Computed values

Crystal & Space group & Theory & Result & experiment \\
\hline
Ti3SiC2 & P63/mmc & vdW-DF-cx & longitudinal sound velocity 9.24 km s⁻¹; transverse sound speed cT 5.67 km s⁻¹; Debye temperature θD 817 K & longitudinal speed of sound 9100 m/s (312 MAX phase), transverse speed of sound 5.613 km/s (polycrystal, ultrasonic pulse-echo), Debye temperature 608 K (312 MAX phase, diffraction) \\
V3LiO8 & P21/m & PBE+U & lattice parameter a 6.866 Å; b lattice parameter 3.588 Å; cell parameter along the c axis 11.909 Å; interaxial angle β 104.90 degrees & - \\
orthorhombic perovskite AlScO3 & - & optB88-vdW & lattice parameter a 5.247 Å; b lattice parameter 7.258 Å; cell parameter along the c axis 4.951 Å & a = 5.232, b = 7.204, c = 4.937 Å (diffraction, on the paper's own axes) \\
wurtzite BeO & P63mc & rVV10 & formation enthalpy -2.92 eV atom⁻¹ & formation enthalpy -611 kJ/mol, or -3.17 eV/atom (298 K) \\